Relaxed structures from a DFT study of vanadium (V, which isn't a vacancy) on Ti's site in BaTiO3 (R3m)

They can include metastable forms and reference structures, such as a clean host or a free molecule. Learned potentials proposed many of the starting structures, and made any amorphous part.

A periodic cell (Ba26O78Ti25V, atomic moments summing to 0.9 μB), relaxed in r2SCAN with forces of up to 0.12 eV/Å left:
130
Lattice="-2.8399 11.4772 -4.6628 -8.5196 -1.6396 -9.3255 -5.6797 6.5584 9.3255" pbc="T T T"
Ba -11.366 9.844 -13.962
O -9.922 4.127 -11.556
O -10.047 9.082 -11.471
V -11.362 9.84 -10.551
Ba -8.533 8.202 -9.304
O -8.532 3.26 -9.225
O -9.974 5.761 -9.222
O -11.391 8.173 -9.23
O -12.785 10.663 -9.245
O -9.928 10.701 -9.23
O -7.133 10.676 -9.225
O -14.202 13.087 -9.223
Ti -8.536 1.621 -8.225
Ti -11.372 6.569 -8.241
Ti -8.528 11.484 -8.244
Ba -8.531 4.922 -6.992
Ba -11.363 9.834 -6.995
Ba -5.688 9.842 -6.981
O -8.557 -0.003 -6.908
O -9.976 2.482 -6.894
O -7.08 2.489 -6.893
O -11.372 4.898 -6.892
O -5.688 4.906 -6.892
O -12.81 7.395 -6.89
O -9.921 7.4 -6.889
O -7.132 7.398 -6.891
O -8.529 9.817 -6.894
O -12.753 12.308 -6.898
O -9.961 12.314 -6.896
Ti -11.371 3.285 -5.91
Ti -5.686 3.286 -5.905
Ti -8.52 8.205 -5.897
Ti -11.347 13.11 -5.92
Ba -8.526 1.641 -4.666
Ba -11.368 6.563 -4.655
Ba -5.686 6.571 -4.654
Ba -14.206 11.478 -4.659
Ba -8.52 11.477 -4.655
O -5.683 1.63 -4.564
O -9.925 4.119 -4.56
O -7.133 4.121 -4.561
O -4.24 4.127 -4.563
O -8.53 6.536 -4.557
O -12.764 9.039 -4.56
O -9.972 9.037 -4.558
O -7.081 9.041 -4.555
O -4.288 9.041 -4.557
O -11.366 11.458 -4.563
O -5.698 11.464 -4.578
O -12.804 13.951 -4.568
O -9.928 13.951 -4.562
O -15.598 13.966 -4.535
Ti -8.525 4.92 -3.574
Ti -2.846 4.926 -3.575
Ti -11.367 9.841 -3.576
Ti -5.67 9.857 -3.559
Ti -14.16 14.734 -3.587
Ba -11.366 3.282 -2.327
Ba -5.682 3.29 -2.326
Ba -14.207 8.204 -2.318
Ba -8.527 8.203 -2.325
Ba -2.853 8.211 -2.317
Ba -11.362 13.119 -2.318
Ba -5.681 13.116 -2.326
O -4.247 0.844 -2.238
O -8.525 3.254 -2.228
O -2.848 3.265 -2.237
O -12.764 5.756 -2.226
O -9.976 5.754 -2.219
O -7.087 5.755 -2.228
O -4.289 5.761 -2.229
O -11.372 8.176 -2.226
O -5.691 8.171 -2.227
O -12.816 10.689 -2.231
O -9.928 10.677 -2.227
O -7.138 10.676 -2.229
O -4.271 10.694 -2.244
O -14.213 13.117 -2.224
O -8.533 13.096 -2.226
O -12.783 15.59 -2.224
Ti -2.847 1.643 -1.245
Ti -11.373 6.564 -1.238
Ti -5.687 6.56 -1.241
Ti -14.212 11.481 -1.235
Ti -8.531 11.476 -1.244
Ba -8.522 4.929 0.007
Ba -2.845 4.924 0.007
Ba -11.376 9.841 0.009
Ba -5.683 9.842 0.001
Ba -8.529 14.761 0.013
O -4.297 2.481 0.101
O -1.416 2.486 0.085
O -11.372 4.893 0.129
O -5.692 4.895 0.106
O -12.813 7.396 0.105
O -9.927 7.399 0.105
O -7.136 7.397 0.105
O -4.251 7.389 0.103
O -8.531 9.82 0.103
O -12.763 12.321 0.104
O -9.971 12.317 0.104
O -7.074 12.316 0.105
O -11.372 14.737 0.103
Ti -5.689 3.281 1.087
Ti -8.531 8.205 1.089
Ti -11.367 13.12 1.092
Ti -5.681 13.116 1.087
Ba -11.377 6.567 2.343
Ba -5.691 6.565 2.343
Ba -8.527 11.486 2.339
O -7.145 4.117 2.436
O -4.252 4.119 2.436
O -8.533 6.536 2.435
O -9.971 9.039 2.433
O -7.086 9.04 2.436
O -5.681 11.458 2.428
O -9.918 13.961 2.438
O -7.124 13.959 2.438
O -8.524 16.378 2.439
Ti -8.535 4.923 3.424
Ti -5.686 9.84 3.417
Ti -8.526 14.763 3.425
Ba -8.526 8.204 4.672
O -7.087 5.756 4.766
O -4.292 5.754 4.769
O -5.688 8.178 4.767
O -7.127 10.682 4.762
O -8.524 13.103 4.766
Ti -5.69 6.561 5.754
O -7.129 7.396 7.096

A periodic cell (Ba12O36Ti11V, charge +1), relaxed in HSE06 with forces of up to 0.18 eV/Å left:
60
Lattice="-5.6797 6.5584 -4.6628 2.8399 8.198 4.6628 5.6797 6.5584 -4.6628" pbc="T T T"
O -2.849 9.824 -6.876
O 2.851 9.826 -6.882
O 1.431 17.229 -6.876
O -1.307 12.349 -6.78
O 1.304 12.353 -6.782
O -0.001 14.598 -6.745
V -0.003 13.072 -5.95
Ba -2.835 11.483 -4.651
Ba 2.836 11.479 -4.671
Ba 0.012 16.371 -4.654
O -1.38 9.065 -4.55
O 1.382 9.065 -4.56
O -0.001 11.494 -4.556
O 4.231 13.959 -4.568
O -2.845 6.519 -4.525
O 2.847 6.518 -4.53
O -4.301 9.038 -4.513
O 4.305 9.036 -4.521
O 1.456 13.944 -4.535
O -1.454 13.951 -4.531
O 2.838 16.357 -4.548
O 1.382 18.886 -4.519
Ti 0.003 9.842 -3.623
Ti 5.678 9.91 -3.641
Ti 2.838 14.74 -3.628
Ba 2.83 8.2 -2.352
Ba -0.003 13.124 -2.367
Ba 5.694 13.144 -2.355
Ba -2.829 8.216 -2.344
Ba 2.842 17.999 -2.348
O -1.389 5.765 -2.232
O 1.395 5.764 -2.231
O 0.002 8.174 -2.244
O -1.46 10.69 -2.211
O 1.464 10.674 -2.233
O 4.251 10.659 -2.233
O -2.854 13.079 -2.203
O 2.862 13.069 -2.227
O -1.384 15.61 -2.206
O 1.379 15.608 -2.205
O 4.305 15.604 -2.214
Ti 0.001 6.571 -1.308
Ti -2.851 11.469 -1.279
Ti 2.849 11.456 -1.312
Ti -0.006 16.399 -1.273
Ti 5.686 16.398 -1.287
Ba -0.002 9.822 -0.016
Ba 2.844 14.782 -0.035
O 0.001 4.896 0.086
O 1.455 7.403 0.099
O 2.849 9.802 0.101
O -1.38 12.33 0.135
O 1.403 12.314 0.083
O 4.284 12.307 0.089
Ti 2.84 8.193 1.035
Ti 0.06 13.075 1.018
Ti 5.62 13.076 1.021
Ba 2.84 11.456 2.324
O 1.389 9.054 2.447
Ba 2.836 8.203 4.618

A periodic cell (Ba12O36Ti11V, net moment 1 μB), relaxed in HSE06 with forces of up to 0.10 eV/Å left:
60
Lattice="-5.6797 6.5584 -4.6628 2.8399 8.198 4.6628 5.6797 6.5584 -4.6628" pbc="T T T"
Ba 0.004 13.113 -9.318
O -2.836 9.792 -6.879
O 2.836 9.828 -6.883
O -1.423 12.341 -6.898
O -0.036 14.746 -6.901
O 1.468 17.244 -6.876
O 1.295 12.374 -6.777
V -0.006 13.122 -5.922
Ba 2.843 11.474 -4.659
O 2.834 6.539 -4.574
O 1.38 9.047 -4.552
O 4.287 9.045 -4.568
O -0.028 11.431 -4.556
O -1.428 13.945 -4.567
O 1.453 13.988 -4.554
O -2.841 6.514 -4.519
O -1.393 9.029 -4.543
O 4.223 13.961 -4.546
O 2.845 16.374 -4.545
Ti -0.003 9.84 -3.615
Ti 5.675 9.806 -3.605
Ti 2.837 14.76 -3.614
Ba 0.004 13.114 -2.359
Ba -2.848 8.203 -2.338
Ba 2.848 8.185 -2.345
Ba 5.688 13.113 -2.346
Ba 2.831 18.042 -2.338
O -1.408 5.749 -2.209
O 1.372 5.757 -2.221
O -0.008 8.149 -2.21
O -1.45 10.68 -2.209
O 1.463 10.68 -2.217
O 4.228 10.684 -2.226
O -2.827 13.087 -2.219
O 2.844 13.08 -2.22
O -1.376 15.585 -2.215
O 1.393 15.595 -2.21
O 4.303 15.609 -2.222
Ti -0.009 6.543 -1.278
Ti -2.835 11.474 -1.277
Ti 2.859 11.473 -1.287
Ti 0.009 16.39 -1.276
Ti 5.69 16.392 -1.283
Ba 2.842 4.917 -0.024
Ba 0.005 9.818 -0.018
Ba 5.684 9.836 -0.021
Ba 2.857 14.761 -0.013
O 1.383 2.475 0.112
O -0.003 4.877 0.117
O 1.472 7.394 0.117
O 2.855 9.791 0.114
O -1.375 12.325 0.142
O 1.398 12.31 0.104
O 4.306 12.323 0.116
O 7.071 12.332 0.115
Ti 0.056 13.077 1.04
Ti 2.853 8.188 1.051
Ti 5.701 13.135 1.057
Ba 2.863 11.468 2.324
O 1.391 9.049 2.435

A periodic cell (Ba12O36Ti11V, charge -1, net moment 2 μB), relaxed in HSE06 with forces of up to 0.13 eV/Å left:
60
Lattice="-5.6797 6.5584 -4.6628 2.8399 8.198 4.6628 5.6797 6.5584 -4.6628" pbc="T T T"
Ba 0.001 13.117 -9.289
Ba 0.002 9.864 -6.993
O -2.827 9.787 -6.889
O 2.832 9.787 -6.88
O -1.426 12.303 -6.926
O 1.435 12.303 -6.925
O 1.473 17.265 -6.888
V 0.001 13.088 -5.845
Ba 2.847 11.474 -4.671
O -2.834 6.522 -4.569
O 2.839 6.529 -4.564
O 4.282 9.056 -4.585
O -1.437 13.967 -4.564
O 1.444 13.971 -4.563
O -1.387 9.015 -4.543
O 1.392 9.017 -4.539
O 0.004 11.391 -4.541
O 4.208 13.97 -4.542
O 2.835 16.374 -4.549
Ti 0.005 9.813 -3.592
Ti 5.673 9.751 -3.565
Ti 2.826 14.764 -3.603
Ba -2.856 8.178 -2.338
Ba 2.858 8.181 -2.329
O 5.682 8.298 -2.338
Ba 0.009 13.108 -2.33
Ba 5.672 13.11 -2.35
O -1.383 5.757 -2.219
O 1.386 5.759 -2.222
O 0.001 8.157 -2.198
O -1.45 10.678 -2.213
O 1.455 10.677 -2.203
O 4.21 10.709 -2.22
O -2.818 13.094 -2.218
O 2.822 13.092 -2.212
O -1.382 15.588 -2.222
O 1.392 15.596 -2.228
O 4.285 15.597 -2.221
Ti -2.835 11.48 -1.274
Ti 2.833 11.492 -1.251
Ti -0.001 16.393 -1.274
Ti 5.679 16.385 -1.278
Ti -0.002 6.511 -1.248
Ba 2.838 4.913 -0.022
Ba 0.008 9.833 -0.006
Ba 5.674 9.848 -0.029
Ba 2.842 14.738 0.004
O 1.4 2.5 0.07
O 0.001 4.933 0.093
O 1.475 7.404 0.124
O 2.849 9.807 0.121
O -1.387 12.317 0.11
O 1.378 12.319 0.123
O 4.304 12.323 0.119
O 7.073 12.324 0.1
Ti 2.853 8.192 1.06
Ti -0.043 13.14 1.089
Ti 5.72 13.143 1.081
Ba 2.839 11.485 2.321
O 1.391 9.034 2.445

A periodic cell (Ba12O36Ti11V, charge -2, net moment 3 μB), relaxed in HSE06 with forces of up to 0.16 eV/Å left:
60
Lattice="-5.6797 6.5584 -4.6628 2.8399 8.198 4.6628 5.6797 6.5584 -4.6628" pbc="T T T"
Ba 0.007 13.131 -9.301
Ba -0.003 9.855 -6.977
O 1.515 12.239 -7.007
O -2.853 9.784 -6.907
O 2.852 9.787 -6.9
O 1.471 17.26 -6.899
V 0.004 13.114 -5.776
Ba -2.845 11.461 -4.666
O -2.826 6.519 -4.584
O 2.824 6.532 -4.583
Ba -0.004 6.552 -4.644
O -1.408 9.018 -4.555
O 1.393 9.023 -4.552
O 4.278 9.053 -4.584
Ba 2.857 11.477 -4.638
O 2.838 16.398 -4.55
O 0.002 11.395 -4.536
O 1.479 13.988 -4.542
O 4.218 13.984 -4.547
Ti 0.042 9.84 -3.562
Ti 2.832 14.763 -3.597
Ti -2.934 4.963 -3.52
Ti 2.945 4.979 -3.534
Ti 5.649 9.743 -3.509
O 4.167 5.683 -2.344
Ba -2.839 8.191 -2.336
Ba 2.844 8.214 -2.315
O 5.679 8.308 -2.343
O 4.229 10.689 -2.262
Ba 0.018 13.11 -2.305
Ba 5.673 13.1 -2.332
O -1.378 5.752 -2.238
O 1.377 5.758 -2.24
O -0.003 8.161 -2.209
O 1.434 10.649 -2.248
O -1.465 10.674 -2.221
O -2.83 13.095 -2.206
O 2.834 13.106 -2.239
O -1.393 15.586 -2.206
O 1.393 15.613 -2.219
O 4.29 15.612 -2.214
Ti -2.834 11.471 -1.256
Ti 5.687 16.386 -1.268
Ti 0.007 6.492 -1.234
Ti 2.846 11.557 -1.172
Ti 0.006 16.41 -1.244
Ba 0.023 9.842 -0.016
Ba 5.666 9.856 -0.01
O 1.446 12.27 0.048
O 4.232 12.27 0.048
O 1.403 2.497 0.077
O 0 4.967 0.062
O 1.459 7.398 0.119
O 4.208 7.406 0.129
O 2.846 9.787 0.112
O -1.385 12.3 0.081
O 7.06 12.306 0.078
Ti 2.858 8.184 1.076
Ba 2.844 11.48 2.326
O 1.386 9.03 2.459

A periodic cell (Ba12O36Ti11V, charge -3), relaxed in HSE06 with forces of up to 0.13 eV/Å left:
60
Lattice="-5.6797 6.5584 -4.6628 2.8399 8.198 4.6628 5.6797 6.5584 -4.6628" pbc="T T T"
Ba 0.01 13.115 -9.306
Ba 0.007 9.842 -6.982
O 1.493 12.264 -7.004
O -0.003 14.758 -6.967
O -2.842 9.813 -6.943
O 2.846 9.803 -6.94
O 1.439 17.224 -6.926
V 0.001 13.118 -5.81
Ba 0.003 6.548 -4.65
Ba 2.85 11.468 -4.65
O -2.83 6.538 -4.63
O 2.836 6.54 -4.605
O -4.266 9.03 -4.6
O -1.422 9.033 -4.606
O 1.4 9.038 -4.588
O 4.269 9.03 -4.592
O -0.002 11.461 -4.621
O 1.444 13.953 -4.594
O 4.238 13.958 -4.594
O 2.836 16.383 -4.608
O 1.402 18.857 -4.605
Ti 2.823 14.734 -3.554
Ti -2.898 4.947 -3.488
Ti 2.909 4.939 -3.499
Ti 0.031 9.848 -3.541
Ti 5.673 9.789 -3.501
Ba 0.004 3.282 -2.331
O 4.225 5.721 -2.313
O -1.393 5.752 -2.263
O 1.399 5.759 -2.253
Ba -2.838 8.19 -2.334
O -0.006 8.178 -2.273
Ba 2.841 8.203 -2.322
O -1.452 10.672 -2.273
O 1.418 10.67 -2.281
O 4.24 10.665 -2.267
O -2.848 13.098 -2.263
Ba 0.006 13.108 -2.308
O 2.833 13.102 -2.287
Ba 5.673 13.1 -2.325
O -1.416 15.59 -2.261
O 1.402 15.599 -2.269
O 4.275 15.6 -2.251
Ti 0.013 6.538 -1.2
Ti -2.829 11.463 -1.206
Ti 2.841 11.503 -1.161
Ti 0.013 16.393 -1.197
Ti 5.691 16.377 -1.222
Ba 2.827 4.907 0.007
Ba 0.008 9.839 0.001
Ba 5.675 9.839 -0.001
O -1.409 12.295 0.043
O 1.434 12.293 0.038
O 4.249 12.295 0.046
O -0.008 4.911 0.052
O 1.422 7.395 0.074
O 4.206 7.404 0.091
O 2.83 9.813 0.06
Ti 2.873 8.176 1.111
O 1.389 9.031 2.428

A periodic cell (Ba12O36Ti11V, charge -3, net moment 2 μB), relaxed in HSE06 with forces of up to 0.15 eV/Å left:
60
Lattice="-5.6797 6.5584 -4.6628 2.8399 8.198 4.6628 5.6797 6.5584 -4.6628" pbc="T T T"
Ba 0.021 13.114 -9.301
Ba 0.003 9.844 -6.987
O 1.492 12.253 -7.021
O 2.837 9.743 -6.892
O 1.433 17.236 -6.933
V 0.005 13.114 -5.791
O -2.846 6.644 -4.699
Ba 0.009 6.552 -4.65
Ba -2.845 11.449 -4.664
O 2.81 6.518 -4.585
O -1.4 9.029 -4.592
O 1.395 9.012 -4.562
O 4.279 9.046 -4.592
Ba 2.86 11.469 -4.645
O 4.227 13.976 -4.558
O 2.834 16.37 -4.581
O 0.012 11.387 -4.547
O 1.489 13.978 -4.544
Ti 0.041 9.835 -3.56
Ti 2.844 14.758 -3.593
Ti -2.87 4.922 -3.466
Ti 2.946 4.928 -3.493
Ti 5.673 9.768 -3.488
O 4.186 5.685 -2.359
O 5.685 8.295 -2.358
Ba 0.025 3.268 -2.32
O 2.814 3.281 -2.299
O 1.382 5.764 -2.252
Ba -2.845 8.193 -2.348
Ba 2.854 8.206 -2.326
O 1.419 10.648 -2.268
O -1.468 10.66 -2.265
O 4.225 10.68 -2.278
O -2.85 13.1 -2.269
Ba 0.016 13.109 -2.317
O 2.823 13.098 -2.252
Ba 5.691 13.09 -2.327
O -1.422 15.598 -2.27
O 1.391 15.624 -2.26
O -1.354 5.779 -2.235
O -0.002 8.178 -2.227
O 4.276 15.586 -2.226
Ti 0.018 6.501 -1.225
Ti -2.776 11.5 -1.231
Ti 2.853 11.544 -1.164
Ti 0.012 16.334 -1.197
Ti 5.694 16.364 -1.249
O 1.398 2.511 0.047
Ba 0.02 9.833 -0.02
Ba 5.679 9.857 -0.008
O -1.498 12.245 -0.032
O 1.422 12.276 0.016
O 4.201 12.267 0.02
O -0.002 4.969 0.05
O 1.445 7.408 0.097
O 4.196 7.416 0.11
O 2.822 9.804 0.086
O 7.041 12.298 0.053
Ti 2.869 8.184 1.083
O 1.382 9.019 2.444

A periodic cell (Ba12O36Ti11V, charge +1), relaxed in DD-RSH-CAM with forces of up to 0.18 eV/Å left:
60
Lattice="-5.6797 6.5584 -4.6628 2.8399 8.198 4.6628 5.6797 6.5584 -4.6628" pbc="T T T"
O -2.853 9.82 -6.881
O 2.854 9.823 -6.889
O 1.437 17.235 -6.878
O -1.291 12.354 -6.757
O 1.289 12.353 -6.759
O -0.004 14.577 -6.723
V 0.001 13.073 -5.939
Ba -2.834 11.481 -4.658
Ba 2.835 11.483 -4.674
Ba 0.006 16.367 -4.665
O 1.375 9.067 -4.563
O 4.227 13.963 -4.572
O 2.832 16.349 -4.551
O -2.844 6.513 -4.521
O 2.848 6.508 -4.528
O 4.318 9.047 -4.521
O -1.374 9.069 -4.55
O -0.002 11.481 -4.543
O -1.466 13.949 -4.512
O 1.466 13.951 -4.515
Ti 0.006 9.845 -3.622
Ti 5.679 9.934 -3.644
Ti 2.848 14.741 -3.627
Ba -2.832 8.206 -2.352
Ba 2.83 8.204 -2.358
Ba -0.007 13.122 -2.355
Ba 5.684 13.147 -2.358
Ba 2.84 17.998 -2.362
O -1.386 5.761 -2.234
O 1.393 5.763 -2.234
O 0.002 8.162 -2.246
O -1.474 10.688 -2.21
O 1.473 10.675 -2.233
O 4.251 10.662 -2.241
O -2.862 13.071 -2.199
O 2.862 13.064 -2.229
O -1.381 15.617 -2.201
O 1.371 15.616 -2.204
O 4.317 15.615 -2.211
Ti 0 6.568 -1.318
Ti -2.849 11.471 -1.278
Ti 2.853 11.46 -1.315
Ti -0.005 16.404 -1.277
Ti 5.688 16.41 -1.287
Ba -0.003 9.819 -0.033
Ba 2.841 14.775 -0.039
O 0.003 4.901 0.079
O 1.459 7.401 0.1
O 2.851 9.795 0.1
O -1.368 12.329 0.145
O 1.402 12.309 0.076
O 4.287 12.302 0.084
O 7.05 12.326 0.147
O 1.371 2.491 0.151
Ti 2.834 8.198 1.034
Ti 0.076 13.073 1.008
Ti 5.609 13.072 1.014
Ba 2.839 11.46 2.311
O 1.382 9.058 2.452
Ba 2.845 8.198 4.617

A periodic cell (Ba12O36Ti11V, net moment 1 μB), relaxed in DD-RSH-CAM with forces of up to 0.11 eV/Å left:
60
Lattice="-5.6797 6.5584 -4.6628 2.8399 8.198 4.6628 5.6797 6.5584 -4.6628" pbc="T T T"
Ba 0.006 13.112 -9.319
O -2.836 9.786 -6.876
O 2.839 9.821 -6.883
O -1.423 12.341 -6.896
O -0.036 14.745 -6.898
O 1.472 17.247 -6.875
O 1.285 12.379 -6.773
V -0.01 13.124 -5.926
Ba 2.84 11.478 -4.665
O 2.835 6.533 -4.571
O 4.292 9.046 -4.566
O -1.432 13.948 -4.565
O -2.839 6.506 -4.518
O -1.388 9.032 -4.542
O 1.374 9.05 -4.549
O -0.028 11.427 -4.549
O 1.455 13.989 -4.549
O 4.218 13.964 -4.544
O 2.845 16.369 -4.544
Ti -0.004 9.84 -3.618
Ti 5.674 9.807 -3.608
Ti 2.837 14.761 -3.617
Ba 0.005 13.116 -2.36
Ba -2.85 8.2 -2.339
Ba 2.849 8.185 -2.347
Ba 5.688 13.114 -2.349
Ba 2.833 18.047 -2.341
O -1.401 5.75 -2.21
O 1.367 5.759 -2.22
O -0.008 8.142 -2.208
O -1.455 10.681 -2.207
O 1.467 10.682 -2.216
O 4.222 10.687 -2.225
O -2.826 13.081 -2.217
O 2.845 13.075 -2.218
O -1.371 15.588 -2.213
O 1.39 15.598 -2.208
O 4.308 15.612 -2.22
Ti -0.009 6.542 -1.282
Ti -2.836 11.473 -1.28
Ti 2.859 11.473 -1.291
Ti 0.01 16.391 -1.278
Ti 5.691 16.392 -1.285
Ba 2.843 4.92 -0.027
Ba 0.005 9.819 -0.022
Ba 5.685 9.837 -0.022
Ba 2.857 14.761 -0.017
O 1.378 2.478 0.114
O -0.003 4.871 0.118
O 1.476 7.397 0.12
O 2.855 9.785 0.116
O -1.368 12.327 0.142
O 1.396 12.311 0.107
O 4.31 12.326 0.117
O 7.067 12.334 0.116
Ti 2.853 8.188 1.049
Ti 0.059 13.075 1.035
Ti 5.701 13.135 1.054
Ba 2.865 11.468 2.319
O 1.388 9.05 2.438

A periodic cell (Ba12O36Ti11V, charge -1, net moment 2 μB), relaxed in DD-RSH-CAM with forces of up to 0.15 eV/Å left:
60
Lattice="-5.6797 6.5584 -4.6628 2.8399 8.198 4.6628 5.6797 6.5584 -4.6628" pbc="T T T"
Ba 0.002 13.115 -9.311
Ba 0.001 9.869 -6.997
O 1.455 12.284 -6.956
O -2.833 9.777 -6.88
O 2.837 9.78 -6.872
O 1.478 17.259 -6.884
V 0 13.107 -5.847
Ba 2.846 11.476 -4.671
O -2.837 6.521 -4.566
O 2.841 6.528 -4.562
O 4.293 9.053 -4.57
O 1.46 13.97 -4.559
O -1.381 9.029 -4.54
O 1.383 9.032 -4.533
O 0.002 11.41 -4.545
O 4.205 13.975 -4.534
O 2.836 16.364 -4.545
Ti -0.001 9.815 -3.594
Ti 5.681 9.754 -3.578
Ti 2.834 14.769 -3.603
O 4.232 5.726 -2.292
Ba -2.85 8.184 -2.34
Ba 2.853 8.191 -2.334
O 5.682 8.282 -2.327
Ba 0.01 13.106 -2.322
Ba 5.671 13.101 -2.347
O -1.376 5.765 -2.211
O 1.378 5.767 -2.215
O 0 8.16 -2.196
O -1.453 10.682 -2.214
O 1.456 10.685 -2.203
O 4.206 10.706 -2.212
O -2.821 13.086 -2.218
O 2.826 13.087 -2.209
O -1.375 15.589 -2.218
O 1.387 15.595 -2.221
O 4.292 15.599 -2.21
Ti 0.001 6.514 -1.251
Ti -2.835 11.482 -1.282
Ti 2.835 11.493 -1.256
Ti 0 16.389 -1.284
Ti 5.68 16.386 -1.281
Ba 2.837 4.914 -0.022
Ba 0.009 9.841 -0.01
Ba 5.673 9.848 -0.033
Ba 2.842 14.737 0.008
O 1.392 2.494 0.084
O 0.001 4.925 0.096
O 1.475 7.408 0.129
O 4.224 7.407 0.102
O 2.847 9.792 0.125
O -1.384 12.315 0.1
O 1.384 12.315 0.125
O 4.3 12.319 0.124
O 7.07 12.32 0.091
Ti 2.847 8.193 1.061
Ti -0.052 13.146 1.083
Ti 5.734 13.146 1.073
Ba 2.84 11.486 2.313
O 1.382 9.035 2.452

A periodic cell (Ba12O36Ti11V, charge -2, net moment 3 μB), relaxed in DD-RSH-CAM with forces of up to 0.22 eV/Å left:
60
Lattice="-5.6797 6.5584 -4.6628 2.8399 8.198 4.6628 5.6797 6.5584 -4.6628" pbc="T T T"
Ba 0.014 13.129 -9.298
Ba 0.005 9.862 -6.978
O 1.536 12.224 -7.024
O -2.851 9.773 -6.9
O 2.857 9.774 -6.897
O 1.476 17.266 -6.894
V 0.002 13.115 -5.78
O -2.819 6.51 -4.583
O 2.825 6.52 -4.584
Ba -0.001 6.552 -4.647
O 4.279 9.057 -4.588
Ba 2.846 11.483 -4.645
O -1.397 9.018 -4.544
O 1.394 9.017 -4.545
O 0.001 11.362 -4.517
O 1.502 14.007 -4.523
O 4.216 13.993 -4.54
O 2.84 16.395 -4.544
Ti 0.044 9.819 -3.554
Ti 2.845 14.776 -3.593
Ti 5.647 9.757 -3.53
O 4.147 5.665 -2.365
O 5.679 8.336 -2.365
Ba -2.845 8.183 -2.342
Ba 2.85 8.211 -2.311
O 4.22 10.7 -2.257
Ba 0.012 13.109 -2.325
Ba 5.672 13.097 -2.342
O -1.366 5.754 -2.235
O 1.368 5.759 -2.239
O -0.002 8.152 -2.201
O -1.469 10.674 -2.214
O 1.439 10.654 -2.236
O -2.833 13.087 -2.198
O 2.833 13.101 -2.23
O -1.385 15.595 -2.198
O 1.388 15.618 -2.211
O 4.297 15.611 -2.212
Ti -2.833 11.473 -1.261
Ti 5.684 16.389 -1.269
Ti 0.008 6.49 -1.236
Ti 2.845 11.558 -1.18
Ti 0.006 16.407 -1.247
Ba 2.839 4.91 -0.013
Ba 0.024 9.843 -0.026
Ba 5.659 9.849 -0.025
O 1.441 12.274 0.046
O 4.234 12.27 0.045
O 1.394 2.509 0.079
O -0.003 4.973 0.058
O 1.46 7.404 0.132
O 2.84 9.781 0.127
O -1.374 12.3 0.081
O 7.053 12.304 0.078
O 4.183 7.419 0.15
Ti 2.844 8.19 1.084
Ti -0.087 13.16 1.126
Ti 5.774 13.171 1.113
Ba 2.845 11.484 2.315
O 1.379 9.034 2.464

A periodic cell (Ba12O36Ti11V, charge -3), relaxed in DD-RSH-CAM with forces of up to 0.17 eV/Å left:
60
Lattice="-5.6797 6.5584 -4.6628 2.8399 8.198 4.6628 5.6797 6.5584 -4.6628" pbc="T T T"
Ba 0.009 13.115 -9.308
Ba 0.003 9.848 -6.985
O 1.516 12.255 -7.02
O 0.001 14.762 -6.971
O -2.844 9.814 -6.938
O 2.846 9.789 -6.937
O 1.431 17.232 -6.919
V -0.003 13.121 -5.81
Ba -2.839 11.464 -4.661
Ba 2.849 11.471 -4.655
O -2.83 6.535 -4.632
O 2.834 6.532 -4.599
O -1.409 9.036 -4.591
O 1.389 9.039 -4.575
O 4.278 9.038 -4.582
O 0 11.446 -4.614
O 1.439 13.952 -4.596
O 4.231 13.967 -4.581
O 2.833 16.369 -4.61
Ti 2.839 14.74 -3.558
Ti -2.896 4.946 -3.503
Ti 0.035 9.835 -3.546
Ti 5.673 9.798 -3.521
O 4.23 5.724 -2.306
O -1.379 5.756 -2.258
Ba -2.842 8.192 -2.339
O -0.006 8.168 -2.269
Ba 2.854 8.199 -2.322
O -1.453 10.678 -2.257
O 1.409 10.668 -2.277
O 4.236 10.673 -2.256
O -2.852 13.09 -2.266
Ba 0.009 13.105 -2.321
O 2.833 13.097 -2.288
Ba 5.676 13.092 -2.331
O -1.415 15.603 -2.255
O 1.395 15.604 -2.258
O 1.392 5.764 -2.242
O 4.275 15.596 -2.245
Ti 0.018 6.539 -1.214
Ti -2.823 11.465 -1.216
Ti 2.838 11.504 -1.167
Ti 0.014 16.384 -1.212
Ti 5.693 16.371 -1.236
Ba 0.009 9.843 -0.009
Ba 5.676 9.834 -0.012
O -1.408 12.295 0.046
O 1.438 12.291 0.039
Ba 2.84 14.739 0.005
O 1.4 2.484 0.077
O -0.005 4.904 0.057
O 1.413 7.403 0.083
O 4.193 7.412 0.107
O 2.824 9.808 0.062
O 4.256 12.307 0.051
O 7.074 12.309 0.072
Ti 2.863 8.178 1.109
Ti 5.744 13.125 1.146
Ba 2.846 11.481 2.321
O 1.382 9.036 2.434
